Within CHGNet 0.3.0 (machine-learned potential), Ba₃OsSb₂O₆ (#164) (remark: without LO-TO splitting) is found to have a highest phonon wavenumber at q = 0 (without LO–TO splitting) of 469 cm⁻¹.

Within HSE06+D3(BJ), C3H9ISn (P21/m) (at 3 GPa) (remark: without LO-TO splitting) is found to have a highest phonon wavenumber at q = 0 (without LO–TO splitting) of 3232 cm⁻¹.

K2Al2Se3S (Pm) was studied in DFT-PBEsol (remark: without LO-TO splitting), where its highest phonon wavenumber at q = 0 (without LO–TO splitting) equals 479 cm⁻¹.

Be₄HgTe₅ (#119) was studied in GFN1-xTB (tight binding) (remark: without LO-TO splitting), where its highest phonon wavenumber at q = 0 (without LO–TO splitting) equals 635 cm⁻¹.

Within DFT-r2SCAN, AgAlSiO₄ (#82) (remark: without LO-TO splitting) is found to have a highest phonon wavenumber at q = 0 (without LO–TO splitting) of 985 cm⁻¹.

C₁₀H₄Br₄N₂ (#9) was studied in PET-MAD-S 1.6+D3(BJ) (machine-learned potential) (remark: without LO-TO splitting), where its highest phonon wavenumber at q = 0 (without LO–TO splitting) equals 3207 cm⁻¹.

Within MACE-MPA-0 (machine-learned potential), Pb₂Al₂O₅ (#71) (remark: without LO-TO splitting) is found to have a highest phonon wavenumber at q = 0 (without LO–TO splitting) of 998 cm⁻¹.

CoIn3Sb3 (Fmm2) was studied in PET-OMat-S (machine-learned potential) (remark: without LO-TO splitting), where its highest phonon wavenumber at q = 0 (without LO–TO splitting) equals 150 cm⁻¹.

Within AM05, RbCuSi₂ (#131) (remark: without LO-TO splitting) is found to have a highest phonon wavenumber at q = 0 (without LO–TO splitting) of 711 cm⁻¹.

Within MACE-MPA-0 (machine-learned potential), InAlO2 (Cm) (remark: without LO-TO splitting) is found to have a highest phonon wavenumber at q = 0 (without LO–TO splitting) of 844 cm⁻¹.

Within DFT-PBEsol, Cd₂GeS₄ (#121) (remark: without LO-TO splitting) is found to have a highest phonon wavenumber at q = 0 (without LO–TO splitting) of 393 cm⁻¹.

Within SevenNet-0 (machine-learned potential), NaIrF₆ (#166) (remark: without LO-TO splitting) is found to have a highest phonon wavenumber at q = 0 (without LO–TO splitting) of 627 cm⁻¹.

Within DFT-PBEsol, Nb₄GaC₂ (#166) (remark: without LO-TO splitting) is found to have a highest phonon wavenumber at q = 0 (without LO–TO splitting) of 648 cm⁻¹.

SrTlO₆Br (#149) was studied in DFT (LDA) (remark: without LO-TO splitting), where its highest phonon wavenumber at q = 0 (without LO–TO splitting) equals 649 cm⁻¹.

W₄VB₆ (#65) was studied in PET-MAD-S 1.6 (machine-learned potential) (remark: without LO-TO splitting), where its highest phonon wavenumber at q = 0 (without LO–TO splitting) equals 873 cm⁻¹.

FeNi₄Zn₃ (#123) was studied in SevenNet-l3i5 (machine-learned potential) (remark: without LO-TO splitting), where its highest phonon wavenumber at q = 0 (without LO–TO splitting) equals 261 cm⁻¹.

TiIr₂Al₅ (#139) was studied in HSE12 (remark: without LO-TO splitting), where its highest phonon wavenumber at q = 0 (without LO–TO splitting) equals 378 cm⁻¹.

Ni₃AuIn₅Sn₃ (#8) was studied in SevenNet-0 (machine-learned potential) (remark: without LO-TO splitting), where its highest phonon wavenumber at q = 0 (without LO–TO splitting) equals 165 cm⁻¹.

Within DFT-PBEsol, Nb₅WCr₄ (#123) (remark: without LO-TO splitting) is found to have a highest phonon wavenumber at q = 0 (without LO–TO splitting) of 283 cm⁻¹.

In₂Cu₂Sn₃ (#139) was studied in DFT-PBEsol (remark: without LO-TO splitting), where its highest phonon wavenumber at q = 0 (without LO–TO splitting) equals 128 cm⁻¹.

AuRhO₂ (#194) was studied in DFT-PBEsol (remark: without LO-TO splitting), where its highest phonon wavenumber at q = 0 (without LO–TO splitting) equals 624 cm⁻¹.

Within PET-OMat-S (machine-learned potential), Pt₂AgCu₃ (#123) (remark: without LO-TO splitting) is found to have a highest phonon wavenumber at q = 0 (without LO–TO splitting) of 218 cm⁻¹.

Within PET-OMat-S (machine-learned potential), Mo3Pt5 (Pmm2) (remark: without LO-TO splitting) is found to have a highest phonon wavenumber at q = 0 (without LO–TO splitting) of 186 cm⁻¹.

Ir₆NiRu (#65) was studied in MACE-MPA-0 (machine-learned potential) (remark: without LO-TO splitting), where its highest phonon wavenumber at q = 0 (without LO–TO splitting) equals 196 cm⁻¹.

RbZn₄As₃ (#123) ((001) plane strained biaxially by +1%) was studied in DFT-PBEsol (remark: without LO-TO splitting), where its highest phonon wavenumber at q = 0 (without LO–TO splitting) equals 223 cm⁻¹.

TiPt₂Al (#123) was studied in vdW-DF3-opt2 (remark: without LO-TO splitting), where its highest phonon wavenumber at q = 0 (without LO–TO splitting) equals 329 cm⁻¹.

Within Stillinger-Weber (force field), ordered HgSe₀.₁₂₅Te₀.₈₇₅ (#160) (remark: without LO-TO splitting) is found to have a highest phonon wavenumber at q = 0 (without LO–TO splitting) of 200 cm⁻¹.

Within DFT (LDA), CS₂ (#136) (remark: without LO-TO splitting) is found to have a highest phonon wavenumber at q = 0 (without LO–TO splitting) of 1526 cm⁻¹. Experiment gives CS2 (Cmce) a highest zone-centre phonon of 1530 cm⁻¹ (ATR infrared).

Within MACE-MPA-0 (machine-learned potential), CaSbAsO6 (P-31m) (remark: without LO-TO splitting) is found to have a highest phonon wavenumber at q = 0 (without LO–TO splitting) of 692 cm⁻¹.

Within DFT-PBEsol, W₂Ru₇Pt (#156) (remark: without LO-TO splitting) is found to have a highest phonon wavenumber at q = 0 (without LO–TO splitting) of 263 cm⁻¹.

CuNi2InSb (P3m1) was studied in DFT-PBEsol (remark: without LO-TO splitting), where its highest phonon wavenumber at q = 0 (without LO–TO splitting) equals 270 cm⁻¹.

Within MACE-MPA-0 (machine-learned potential), Ba₂ZrSnO₆ (#123) (remark: without LO-TO splitting) is found to have a highest phonon wavenumber at q = 0 (without LO–TO splitting) of 662 cm⁻¹.